Computed values

Sr3MgO4 (P4/mmm), at the lattice parameters of Ca3MgO4 by SevenNet-0 (machine-learned potential) -> K_0 195 GPa
InGa2Al2Sb5 (R3m) by PET-OMat-S (machine-learned potential) -> K_0 43 GPa
wurtzite mercury telluride, at the lattice parameters of CdTe by PET-OMAD-S (machine-learned potential) -> K_0 41 GPa; vs experiment: unstrained HgTe (zincblende, F-43m): bulk modulus 42.3 GPa
1T-hafnium disulfide by DFT (LDA) -> K_0 50 GPa; vs experiment: bulk modulus 31.9 GPa
NbPt3 (Pm-3m) by DFT (LDA) -> K_0 295 GPa
vacancy-ordered double perovskite cesium tellurium chloride by DFT-PBEsol -> K_0 11 GPa
NiBi2SiO6 (R3) by MACE-MPA-0 (machine-learned potential) -> K_0 121 GPa
InSnPBr (R3m) by optB88-vdW -> K_0 29 GPa
Ba2TiRuO6 (P4/mmm) by MACE-MPA-0 (machine-learned potential) -> K_0 162 GPa
L12 Pd3Fe (Pm-3m) by DFT-r2SCAN -> K_0 187 GPa; vs experiment: bulk modulus 188 GPa (atomically ordered cubic (Cu3Au type), single crystal, high-pressure single-crystal neutron diffraction)
TiMoCu2 (P4mm) by EAM (force field) (remark: doubtful: it relaxed to a cell whose proportions differ from the given one's by over 8%) -> K_0 127 GPa
wurtzite InN (P63mc) by DFT-PBEsol -> K_0 135 GPa; vs experiment: bulk modulus 139 GPa (wurtzite, X-ray)
HfZrTa2O8 (Pmmm) by MACE-MPA-0 (machine-learned potential) -> K_0 220 GPa
BiGaPSb (Pmm2) by PET-OMAD-S (machine-learned potential) -> K_0 42 GPa
GeSiC2 (R3m) by SevenNet-l3i5 (machine-learned potential) -> K_0 202 GPa
hcp Ag (P63/mmc), started as hcp by SCC-DFTB (tight binding) -> K_0 107 GPa; vs experiment: Ag (Fm-3m): bulk modulus 105 GPa (adiabatic)